Computed values

monoclinic ordered WS$_{1.75}$Se$_{0.25}$ in Cm | rVV10 | volume 19.0 Å³ per atom
orthorhombic FeC$_4$O$_4$ in Ibam | r²SCAN+rVV10 | volume 13.8 Å³ per atom
trigonal calcium magnesium antimonide (CaMg$_2$Sb$_2$) in P-3m1 | DFT (r2SCAN) | volume 28.5 Å³ per atom [measured: volume 28.51 Å³/atom (diffraction)]
trigonal tantalum molybdenum nitride (Ta$_3$MoN$_2$) in P3m1 | DFT (r2SCAN) | volume 13.1 Å³ per atom
Fe4GaZn in P-1 | hybrid DFT (HSE06) | volume 13.1 Å³ per atom
Hf2TiSiO8 in I-4m2 | DFT-LDA | volume 11.0 Å³ per atom
rock-salt MgTe | SCAN+rVV10 | volume 26.0 Å³ per atom [measured: MgTe (P63mc): volume 32.42 Å³/atom (diffraction)]
rhombohedral In$_2$Al$_2$P$_3$Sb in R3m, +1% biaxial strain in the (11-20) plane | DFT (PBEsol) | volume 25.3 Å³ per atom
rhombohedral Ir$_4$Se$_3$SF$_4$ in R3m | HSE06+D3 | volume 17.1 Å³ per atom
trigonal TlAlPAs in P3m1 | DFT (r2SCAN) | volume 25.1 Å³ per atom
tetragonal intermetallic TaPd in P4/nmm, +0.8% uniaxial strain along [100] | MS-B86bl | volume 16.3 Å³ per atom
monoclinic MgThI$_2$Br$_4$ in C2/m | SevenNet-l3i5+D3(BJ) (machine-learned potential) | volume 36.8 Å³ per atom
orthorhombic intermetallic WMoRuCu in Pmm2 | DFT-LDA | volume 13.7 Å³ per atom
orthorhombic niobium vanadium oxide (NbVO$_5$) in Pmn2$_1$, +2.4% biaxial strain in the (001) plane | vdW-DF3-opt1 | volume 13.4 Å³ per atom
orthorhombic titanium copper boride (TiCuB) in Cmcm, -2.25% biaxial strain in the (001) plane | DFT-LDA | volume 10.0 Å³ per atom
monoclinic ZnAsS$_3$ in C2/m | rVV10 | volume 21.6 Å³ per atom
tetragonal intermetallic Ta$_3$Ti$_5$ in P4/mmm | hybrid DFT (HSE06) | volume 17.5 Å³ per atom
monoclinic KRbLaYTe$_4$ in P2/m, +0.8% biaxial strain in the (001) plane | DFT (r2SCAN) | volume 39.1 Å³ per atom
cubic intermetallic MgAuPdZn in F-43m | MACE-MPA-0 (machine-learned potential) | volume 16.1 Å³ per atom
triclinic strontium zirconium lead oxide (Sr$_4$ZrPb$_3$O$_{12}$) in P-1, -0.8% biaxial strain in the (010) plane | r²SCAN+SOC | volume 14.3 Å³ per atom
monoclinic Sr$_4$P$_3$N in Cm | DFT (PBEsol) | volume 29.6 Å³ per atom
LaNi in R-3m | PET-OMat-S (machine-learned potential) | volume 26.2 Å³ per atom
cubic intermetallic TaMn$_4$Ru in F-43m, +2% biaxial strain in the (111) plane | DFT (PBEsol) | volume 12.3 Å³ per atom
orthorhombic intermetallic CsNa$_2$Bi in Pmmn, -1% uniaxial strain along [010] | HSE12s | volume 40.7 Å³ per atom